Computed values

KCO3 (space group R-3c) / LDA / volume: 15.5 Å³ per atom; vs experimental value: KCO3 (P21/c): volume 14.96 Å³/atom (diffraction)
GaAlCu<sub>2</sub>Te<sub>4</sub> (space group No. 82) / r²SCAN+D3(BJ) / volume: 26.9 Å³ per atom
PMCA copper zinc tin sulphide, -2.4% biaxial strain in the (001) plane / r²SCAN / volume: 19.4 Å³ per atom; vs experimental value: unstrained Cu2ZnSnS4 (I-4): volume 20.02 Å³/atom (293 K, diffraction)
Zn<sub>3</sub>Sn<sub>2</sub>Te<sub>5</sub> (space group No. 119) / MACE-MPA-0 (machine-learned potential) / volume: 36.1 Å³ per atom
AlB<sub>2</sub>P<sub>2</sub>As (space group No. 44), -0.5% biaxial strain in the (100) plane / r²SCAN / volume: 14.9 Å³ per atom
AlCuAuHf (space group No. 216) / r²SCAN+SOC / volume: 16.3 Å³ per atom
Zn<sub>5</sub>Au (space group No. 189), at 5 GPa / PBEsol / volume: 13.7 Å³ per atom
SnPb<sub>3</sub>Te<sub>4</sub> (space group No. 12) / GAM / volume: 38.2 Å³ per atom
Al<sub>3</sub>InN<sub>4</sub> (space group No. 156), +1.6% biaxial strain in the (0001) plane / WC / volume: 12.0 Å³ per atom
CoNiSi<sub>2</sub> (space group No. 4) / PBEsol / volume: 10.8 Å³ per atom
AuTa (space group No. 129), +2.4% uniaxial strain along [100] / PBEsol / volume: 17.3 Å³ per atom
Sc<sub>2</sub>Te (space group No. 139) / HISS / volume: 22.4 Å³ per atom
CdCu<sub>2</sub>GeSe<sub>2</sub>S<sub>2</sub> (space group No. 1) / r²SCAN / volume: 21.4 Å³ per atom
Li<sub>2</sub>KRbSe<sub>2</sub> (space group No. 99), +1.5% biaxial strain in the (110) plane / LDA / volume: 24.0 Å³ per atom
BaPdO3 (space group P63/mmc) / WC / volume: 14.5 Å³ per atom
Na3SH (space group Pm-3m) / PBEsol / volume: 16.8 Å³ per atom
Al<sub>5</sub>Rh<sub>4</sub>Ru (space group No. 83) / r²SCAN / volume: 13.2 Å³ per atom
AlZnSc<sub>2</sub> (space group No. 51) / SevenNet-0 (machine-learned potential) / volume: 19.2 Å³ per atom
GaLiY (space group No. 194), at 4 GPa / r²SCAN+SOC / volume: 19.8 Å³ per atom
GaZnMg (space group No. 216) / r²SCAN / volume: 18.8 Å³ per atom
IrC (space group No. 194) / r²SCAN / volume: 10.1 Å³ per atom
SnHfS<sub>2</sub>Se<sub>2</sub> (space group No. 8), -1.5% uniaxial strain along [001] / r²SCAN+D3(BJ) / volume: 24.4 Å³ per atom
IrCuIn4 (space group P4/mmm) / vdW-DF-cx / volume: 21.4 Å³ per atom
SnAuAs (space group No. 160) / MS2 / volume: 28.8 Å³ per atom